First-principles data

Formula; Symmetry; Theory; Remark; E_form [eV per atom]; expt.
PdTiMoS6; Cm, #8; LDA; doubtful: it includes the strain energy of another functional's geometry; -0.88; -
Sn2S3Se; Pmc21, #26; MACE-MPA-0+D3(BJ) (machine-learned potential); -; -0.52; -
Al2PSb; P3m1, #156; PET-MAD-S 1.6 (machine-learned potential); -; -0.39; -
Ti2PtAu; P4/mmm; WC; doubtful: it includes the strain energy of another functional's geometry; -0.65; -
TiSiC2; Cm, #8; LDA; doubtful: it includes the strain energy of another functional's geometry; -0.08; -
IrCoNiSi6; I4mm, #107; SevenNet-l3i5 (machine-learned potential); -; -0.48; -
SrHfO3; P4/mbm, #127; GGA-PBE; -; -3.33; SrHfO3 (monoclinic): formation enthalpy = -1827 kJ/mol
scheelite-type SrMoO4; I41/a, #88; LDA; doubtful: it includes the strain energy of another functional's geometry; -2.93; formation enthalpy = -1548 kJ/mol (powder, 298.15 K, solution calorimetry)
K2Na2H4SeS3; Cm, #8; GGA-PBE; -; -0.69; -
Co2AlSi2; P-3m1, #164; MACE-MPA-0 (machine-learned potential); -; -0.54; -
B19 WIr; Pmma, #51; PET-MAD-S 1.6 (machine-learned potential); -; -0.30; -
BaSrNbTiO6; P4/nmm; GGA-PBEsol; -; -3.11; -